Simulation summary

VCl2 (space group Fm-3m) by GGA-PBEsol → mean atomic volume 18.9 A^3/atom
rutile ruthenia, +1.5% strain applied along the [110] axis by DFT-LDA → mean atomic volume 10.2 A^3/atom; vs expt.: unstrained RuO2 (P42/mnm): volume 10.46 Å³/atom (diffraction)
KF (space group Fm-3m), at 3 GPa by WC → mean atomic volume 17.5 A^3/atom; vs expt.: KF (Fm-3m) at ambient pressure: volume 19.11 Å³/atom (diffraction)
rock-salt barium monosulfide (space group Fm-3m), biaxially strained by -0.75% in the (111) plane by GGA-PBEsol → effective mass of electrons 0.42 m_e
hexagonal Nb3TaN4 (space group P-6m2), fixed Nb3VN4 cell by GGA-PBEsol → D(E) averaged from about 0.2 eV below to about 0.2 eV above EF 0.184 states/eV per atom
antifluorite diiridium phosphide by r2SCAN meta-GGA → bulk resistivity at room temperature 3.8 uOhm cm
Sc4Se3N (space group Pm-3m) by GGA-PBEsol → formation energy -1.45 eV/atom
α-LiAlO2 (space group R-3m), -4.5% uniaxial strain along [0001], other dimensions held by GGA-PBEsol → mean nearest-neighbor separation 1.942 Å, shortest bond length from Li to its first coordination sphere 2.048 Å, distance from lithium to the furthest atom in its first coordination sphere 2.048 Å
hexagonal AgCu2Sb (space group P-6m2) by r2SCAN meta-GGA → formation energy 0.19 eV/atom
L12 trinickel silicide, -1.6% strain applied along the [111] axis by GGA-PBE → mean Fermi speed 1.630 10⁵ m/s, total energy per atom referenced to zero strain 2.900 meV/atom, uniaxial stress σ (positive in tension) -5.402 GPa
rock-salt HfN (space group Fm-3m) by LAK → D(E) averaged from about 0.4 eV below to about 0.4 eV above EF 0.281 states/eV per atom
tetragonal NaZnSb (sodium zinc antimonide) (space group P4/nmm), biaxially strained by +1% in the (001) plane by GGA-PBEsol → ρλ along the c-axis 293.2 10⁻¹⁶ Ω m², total energy per atom referenced to zero strain 1.171 meV/atom, mean biaxial stress (tension positive) 0.691 GPa
B3 beryllium selenide by r2SCAN meta-GGA (remark: without LO-TO splitting) → highest phonon wavenumber at q = 0 (without LO–TO splitting) 493 1/cm; vs expt.: BeSe (F-43m): highest zone-centre phonon 501 cm⁻¹ (film, Raman scattering)
2H-carborundum, P = 6 GPa by GGA-PBEsol → relative volume variation -2.530 %
Au2S (space group Pn-3m), at 1 GPa by GGA-PBEsol → effective mass of electrons 0.18 m_e
WRhCo2 (space group P4/mmm), on the lattice of TaRhCo2 by GGA-PBEsol → D(E) averaged from about 0.2 eV below to about 0.2 eV above EF 0.658 states/eV per atom, mean Fermi speed 2.862 10⁵ m/s, degree of spin polarisation around EF -10.62 %, highest spin moment of any atom 0.392 μB
tetragonal Mo3Al5 (space group P4/mmm) by GGA-PBE → mean atomic volume 15.3 A^3/atom
LuPdGe (space group P63mc) by r2SCAN meta-GGA (remark: doubtful: it includes the strain energy of another functional's geometry) → formation energy -0.95 eV/atom
TiIn2 (space group P4/mmm) by GGA-PBE → magnetic moment 0.21 μ_B/atom
NaPb (space group P4/mmm) by GGA-PBEsol → Debye temperature from elastic constants 161.5 K
tetragonal HgH2 (mercuric hydride) (space group P4_2/mnm) by GGA-PBEsol → calculated smallest direct gap 2.549 eV
ScAlN2 (space group P3m1), -1.5% biaxial strain in the (0001) plane by GGA-PBEsol → calculated E_gap 3.08 eV
Mg3ZnO4 (space group I4/mmm) by GGA-PBEsol → c33 278.5 GPa, c44 127.0 GPa, Poisson's ratio (Hill) 0.229, aggregate compressional wave velocity VP 8.371 km s⁻¹, transverse elastic wave velocity in the polycrystal 4.960 km s⁻¹, Debye temperature from elastic constants 773.7 K
orthorhombic SnGeO4 (space group Cmmm) by PET-OMat-S (machine-learned potential) → mean atomic volume 11.2 A^3/atom
CoCuAl3 (space group P3m1) by r2SCAN meta-GGA → c33 301.7 GPa, c44 91.02 GPa, direction-averaged ωp 4.749 eV, ħω_p,ab 5.148 eV, free-carrier plasma energy in the c direction 3.830 eV, bulk resistivity × MFP, directional mean 15.50 10⁻¹⁶ Ω m²
cubic Ru3Ir (space group Pm-3m) by GGA-PBEsol → K0 359 GPa
rock-salt indium(II) telluride, biaxially strained by -1% in the (111) plane by r2SCAN meta-GGA (remark: doubtful) → total energy per atom referenced to zero strain 1.275 meV/atom
delta-HAlO2 (space group Pmn2_1) by GW (G₀W₀@PBE) → calculated E_gap 8.88 eV
calcite-type cadmium(II) carbonate by GLLB-SC → calculated E_gap 5.25 eV
tetragonal GaAl2N3 (space group I4/mmm), +1% strain applied along the [100] axis by PET-OMat-S (machine-learned potential) → average lattice thermal conductivity at room temperature 18.34 W/m-K, κL perpendicular to c at room temperature 20.21 W/m-K, lattice thermal conductivity parallel to c (300 K) 14.60 W/m-K, mean phonon thermal conductivity κph at room temperature, excluding phonon-isotope scattering 18.43 W/m-K
hexagonal YAgSn (space group P6_3mc) by PBEsol+SOC → calculated E_gap 0.00 eV
orthorhombic TaP (tantalum monophosphide) (space group Fdd2) by PET-OMAD-S (machine-learned potential) → mean atomic volume 15.5 A^3/atom